Simulation summary

[DFT (PBE)] Cd2TeSe (space group P-4m2), (001) in-plane biaxial strain of -4.5%, no out-of-plane cell relaxation: average nearest-neighbor distance = 2.654 Å, distance from tellurium to the closest atom in its first coordination shell = 2.750 Å, maximum distance from Te to its first-shell neighbors = 2.750 Å
[r2SCAN+rVV10] Ge2SeTe, two-dimensional crystal, +1% in-plane biaxial strain: EA = 3.64 eV
[DFT (PBEsol)] La4Ti3O12 (space group R-3), -2.25% biaxial strain in the (0001) plane: cell parameter a = 5.407 Å, c lattice constant = 26.45 Å, volumetric mass density = 6.629 g/cm³, average nearest-neighbor distance = 1.997 Å, distance from oxygen to the closest atom in its first coordination shell = 1.850 Å, maximum distance from O to its first-shell neighbors = 2.053 Å; vs experimental value: unstrained La4Ti3O12 (R-3): a = 5.561, c = 26.24 Å (neutron powder diffraction refinement)
[PBE0] RbGeBrI2 (space group Cm), [001] axis strained uniaxially by +3.6%: calculated VBM–CBM gap = 2.24 eV